Q: What does PET-OMat-S (machine-learned potential) give for CaPtSiGe2 (I4mm) (+2.4% biaxial strain in the (110) plane)?
A: The average volume per atom is 19.9 Å3/atom.

Task: estimate the PET-OMat-S (machine-learned potential) result for red zinc diphosphide (under biaxial strain of +1% in the (001) plane).
Answer: average volume per atom 20.5 Å3/atom
In experiments on unstrained ZnP2 (P41212), the volume is 19.99 Å³/atom (diffraction).

Q: What does vdW-DF-cx give for Fe5 Pd1 Pt2 (I4/mmm) (remark: doubtful: it includes the strain energy of another functional's geometry)?
A: The formation energy from the elements is -0.06 eV/atom.

Task: estimate the r²SCAN result for Cd1 Li1 O2 Rb1 (C2/m).
Answer: average distance from the Rb site to its 8 nearest neighbors 3.024 angstrom